Calculated properties

* GaKBr₆ (space group P1, no. 1): PBEsol shear modulus (Hill average) 1.59 GPa, Young's modulus (Hill average) 4.34 GPa, Poisson's ratio (Hill average) 0.363, longitudinal speed of sound in a polycrystal 1.489 km/s, transverse speed of sound in a polycrystal 0.689 km/s
* V5MnFe4 (space group P4/mmm), +3% biaxial strain in the (001) plane: r²SCAN (remark: doubtful) magnetic moment 0.34 μB/atom
* AgSbS (space group Pnma, no. 62): r²SCAN lattice constant a 12.46 Å, lattice constant b 4.233 Å, lattice constant c 6.167 Å, density 5.347 g/cm³, mean distance to the nearest neighbour 2.473 Å
* C₈H₁₀N₂ (space group P2₁/c, no. 14), at a pressure of 6 GPa: r2SCAN+D3(BJ) longest distance from C to its first shell of neighbours 1.153 Å, change in volume -19.68 %
* CuFeHf₄P₂ (space group Pm, no. 6), uniaxial [001] strain of +2%: AM05 density of states within about 0.2 eV of the Fermi level 0.622 states/eV per atom
* Ag₃PdLa₄ (space group Pmm2, no. 25), (001) biaxial strain, ε = +0.75%: SevenNet-l3i5 (machine-learned potential) volume 28.4 Å³/atom
* TiGe (space group P213): MS1 calculated band gap 0.00 eV
* defect chalcopyrite manganese gallium selenide, uniaxial [001] strain of -0.5%: r²SCAN calculated band gap 1.66 eV [lab value: unstrained MnGa2Se4 (defective chalcopyrite, I-4): band gap = 2.67 eV (single crystal, 0 K, temperature-dependent optical absorption)]
* La₂STeH₂ (space group P-3m1, no. 164), uniaxially strained by +3% along [1-100], zero transverse strain: PET-MAD-S 1.6+D3(BJ) (machine-learned potential) energy relative to the unstrained cell 7.405 meV/atom, uniaxial stress, positive in tension 3.766 GPa
* Zr₃HfSiC₂ (space group Cmcm, no. 63): AM05 density of states within about 0.4 eV of the Fermi level 0.472 states/eV per atom
* Fe3Ni2 (space group P-3m1): r²SCAN magnetic moment 2.08 μB/atom [lab value: Fe0.6Ni0.4 (alloy, Fm-3m): saturation moment per atom = 1.673 μB (5 K, SQUID magnetometry)]
* Nb3V3Fe2 (space group Fmmm), Fmmm order with 50% unlike pairs: SCAN+rVV10 (remark: doubtful: it includes the strain energy of another functional's geometry) energy relative to the Fmmm order with 75% unlike pairs -25.7 meV/atom
* IF5 (space group Cmc21), +1% biaxial strain in the (001) plane: HSE06+D3 calculated band gap 6.56 eV
* Pt₃Co₂Rh₂Ir (space group Fmmm, no. 69): MACE-MPA-0 (machine-learned potential) (remark: without LO-TO splitting) highest zone-center phonon 231 cm-1
* Mn₃BaO₄ (space group Cmmm, no. 65): HSE06 largest spin moment on one atom 4.297 μB
* Al3NP2 (space group P3m1): PBEsol shear modulus (Hill average) 47.12 GPa, Young's modulus (Hill average) 122.5 GPa, elastic constant C11 161.2 GPa, elastic constant C12 68.47 GPa, elastic constant C13 59.49 GPa, elastic constant C33 232.1 GPa